Compound & Space group & System & measured & Theory & Remark & Result \\
\hline
monoclinic Ni3Se4O10Cl2 & #12 & Sb replacing Se, 1 in 8 & - & r2SCAN+rVV10 & not the ground state & theoretical largest E_g near the Fermi energy 1.841 eV; theoretical energy gap between occupied and unoccupied states 0.395 eV \\
monoclinic Be2La2O5 & #15 & Se replacing O (site 3 of 4), 1 in 20 & - & r2SCAN & - & theoretical largest E_g near the Fermi energy 3.625 eV; theoretical energy gap between occupied and unoccupied states 3.625 eV \\
monoclinic BaMgSiS4 & #11 & - & - & DD-r2SCANH & - & theoretical largest E_g near the Fermi energy 4.316 eV; theoretical energy gap between occupied and unoccupied states 4.316 eV \\
tetragonal ordered ZnSe0.75Te0.25 & #121 & neutral Zn on the Te site, 32-atom cell & - & HSE06 & doubtful: a hybrid seldom loses a moment, so this one has probably kept a false state from its start & theoretical largest E_g near the Fermi energy 1.463 eV; theoretical energy gap between occupied and unoccupied states 0.000 eV; total magnetization of the cell 0.000 μB; largest atomic spin magnetic moment 0.000 μB \\
monoclinic Zn5S2SeTe2 & #8 & I replacing S (site 1 of 2), 1 in 6 & - & PBEsol & - & theoretical largest E_g near the Fermi energy 1.003 eV; theoretical energy gap between occupied and unoccupied states 0.000 eV \\
trigonal Cd2ZnSSe2 & #156 & Al replacing Zn, 1 in 4 & - & SCAN+rVV10 & - & theoretical largest E_g near the Fermi energy 0.965 eV; theoretical energy gap between occupied and unoccupied states 0.000 eV \\
monoclinic GaAl3N3P & #8 & - & - & HSE06 & - & theoretical largest E_g near the Fermi energy 0.659 eV; theoretical energy gap between occupied and unoccupied states 0.659 eV \\
monoclinic AgBO2 & #12 & neutral Ag interstitial, 32-atom cell & - & EV93 & - & theoretical largest E_g near the Fermi energy 1.280 eV; theoretical energy gap between occupied and unoccupied states 0.000 eV \\
cinnabar-type HgSe & P3221 & C substituting for Se, 1 in 12 & undoped HgSe (F-43m): band gap = 0.0 eV (zero-gap material) & HSE06+D3(BJ) & - & theoretical largest E_g near the Fermi energy 0.932 eV; theoretical energy gap between occupied and unoccupied states 0.000 eV \\
PbSe2 & I4/mcm & Be substituting for Pb, 1 in 8 & - & HSE06 & - & theoretical largest E_g near the Fermi energy 0.491 eV; theoretical energy gap between occupied and unoccupied states 0.491 eV \\
4H-SiC & #186 & Ni replacing Si (site 2 of 2), 1 in 16 & undoped SiC (4H polytype, P63mc): band gap = 3.26 eV & WC & doubtful: the moment doesn't fit the electron count, so bands are partly filled on this k-mesh & theoretical largest E_g near the Fermi energy 0.705 eV; theoretical energy gap between occupied and unoccupied states 0.000 eV \\
cubic LuF3 & #221 & neutral Cu interstitial, 32-atom cell & - & HSE06 & - & theoretical largest E_g near the Fermi energy 1.851 eV; theoretical energy gap between occupied and unoccupied states 1.563 eV; total magnetization of the cell 1 μB \\